Calculations on monoclinic In2MnNiO6(010) surface (P2_1/c, #14) (thickness t = 10.6 Å) with PBEsol+U yield a net magnetic moment μ of 0.50 Bohr magnetons per atom.
Calculations on cubic SrReF6 (Fm-3m, #225) with DFT (PBEsol) yield a net magnetic moment μ of 0.38 Bohr magnetons per atom.
Calculations on trigonal CoNiCu4 (P3m1, #156) with DFT (PBEsol) yield a net magnetic moment μ of 0.35 Bohr magnetons per atom.
Calculations on monoclinic UAg2Tl2Se4(010) surface (C2/m, #12) (thickness t = 4.2 Å) with HSE06 hybrid DFT yield a net magnetic moment μ of 0.22 Bohr magnetons per atom.
With r2SCAN+rVV10, we obtain for tetragonal Nb5Cr4Fe(110) surface (P4/mmm, #123) (thickness t = 4.3 Å) a net magnetic moment μ of 0.90 Bohr magnetons per atom.
With vdW-DF-cx, we obtain for a (110) slab of NiFe (t_film ≈ 10 Å, surface ∥ parent {110}_cubic) a net magnetic moment μ of 1.67 Bohr magnetons per atom.
With r2SCAN+rVV10, we obtain for tetragonal IrNi3(110) surface (P4/mmm, #123) (thickness t = 11.0 Å) a net magnetic moment μ of 0.78 Bohr magnetons per atom.
Calculations on the (100) surface of β-RbCrCl3 (C2/m) (18.0 Å film) with r2SCAN meta-GGA (remark: not the ground state) yield a net magnetic moment μ of 0.80 Bohr magnetons per atom.
Calculations on tetragonal PtNi8(100) surface (I4/mmm, #139) (thickness t = 7.5 Å) with DFT (PBEsol) yield a net magnetic moment μ of 0.67 Bohr magnetons per atom.
Calculations on a (001) slab of NiAu (around 14 angstroms thick, outermost gold swapped out for palladium) with MS0 yield a net magnetic moment μ of 0.48 Bohr magnetons per atom.
With DFT (PBEsol), we obtain for orthorhombic Fe2Co5Ge(100) surface (Pbam, #55) (thickness t = 12.2 Å) a net magnetic moment μ of 1.43 Bohr magnetons per atom.
With PBEsol+SOC, we obtain for orthorhombic MgCd2CuO4 (Cmmm, #65) a net magnetic moment μ of 0.12 Bohr magnetons per atom.
Calculations on rhombohedral MnNiF6(11-20) surface (R-3, #148) (thickness t = 7.4 Å) with HISS yield a net magnetic moment μ of 0.62 Bohr magnetons per atom.
Calculations on TiVO4 (I41md) with r2SCAN+D3(BJ) yield a net magnetic moment μ of 0.17 Bohr magnetons per atom.
Calculations on the (100) surface of V2PtSi2 (P4/mbm) (12.4 Å film) with r2SCAN meta-GGA (remark: doubtful) yield a net magnetic moment μ of 0.32 Bohr magnetons per atom.
With HSE06 hybrid DFT, we obtain for tetragonal Fe4NiAl5(110) surface (P4/mmm, #123) (thickness t = 6.1 Å) a net magnetic moment μ of 1.00 Bohr magnetons per atom.
Calculations on monoclinic NiC2N2Se2 (C2/m, #12) with PBEsol+SOC yield a net magnetic moment μ of 0.28 Bohr magnetons per atom.
With HSE06 hybrid DFT, we obtain for GdFeO3-type BiMnO3(100) surface (thickness t = 11.2 Å) a net magnetic moment μ of 0.80 Bohr magnetons per atom.
With r2SCAN meta-GGA, we obtain for cubic HfIrCoIn (F-43m, #216) a net magnetic moment μ of 0.26 Bohr magnetons per atom.
With HSE06 hybrid DFT, we obtain for tetragonal YMnAu4 (P4/mmm, #123) a net magnetic moment μ of 0.70 Bohr magnetons per atom.
Calculations on Co3Si (I4/mcm) with HSEsol yield a net magnetic moment μ of 1.18 Bohr magnetons per atom.
Calculations on cubic Ba2CaFeO6 (Fm-3m, #225) with DFT (PBEsol) yield a net magnetic moment μ of 0.40 Bohr magnetons per atom.
Calculations on tetragonal TaMnPt2(100) surface (I4/mmm, #139) (thickness t = 5.8 Å) with HSE03 yield a net magnetic moment μ of 0.87 Bohr magnetons per atom.
Calculations on triclinic K2MnHgCl6(110) surface (P-1, #2) (thickness t = 14.4 Å) with GAM (remark: not the ground state) yield a net magnetic moment μ of 0.50 Bohr magnetons per atom.
Calculations on tetragonal Fe2Pt3Ni(110) surface (P4/mmm, #123) (thickness t = 7.6 Å) with vdW-DF-C09 yield a net magnetic moment μ of 1.31 Bohr magnetons per atom.
Calculations on Ti2FeAl3 (P63/mmc) with DFT-LDA yield a net magnetic moment μ of 0.00 Bohr magnetons per atom.
Calculations on rhombohedral FeCo4Ni3(11-20) surface (R3m, #160) (thickness t = 4.9 Å) with GAM yield a net magnetic moment μ of 1.54 Bohr magnetons per atom.
With DFT (PBEsol), we obtain for Ni6CoCu2In6 (R-3) a net magnetic moment μ of 0.17 Bohr magnetons per atom.
Calculations on monoclinic Tl4Cr2F2ICl5 (C2/m, #12) with DFT (PBEsol) yield a net magnetic moment μ of 0.56 Bohr magnetons per atom.
With rVV10, we obtain for a 2D sheet of monoclinic CoC4N2H8O4 (C2/m, #12) (1-layer) a net magnetic moment μ of 0.16 Bohr magnetons per atom.
In experiments on MnPt5As (P4/mmm), the saturation moment per atom is 0.5059 μB (tetragonal MgPt5As-type, powder, 1.8 K, field-dependent magnetisation). Calculations on tetragonal MnPt5As (P4/mmm, #123) with DFT (PBEsol) yield a net magnetic moment μ of 0.64 Bohr magnetons per atom.
With HSE06 hybrid DFT, we obtain for monoclinic Ba2Cu2Cr2Te5S (Pm, #6) a net magnetic moment μ of 0.50 Bohr magnetons per atom.